Simulation summary

Within r²SCAN, tungsten carbide (P-6m2) is found to have a bulk modulus B0 of 404 GPa. In the lab, it shows a bulk modulus of 439 GPa (hexagonal). Within r²SCAN, scandium trialuminide (Pm-3m) is found to have a bulk modulus B0 of 94 GPa. As measured, Al3Sc (Pm-3m) has a bulk modulus of 91.5 GPa (L12 ordered cubic, 298 K).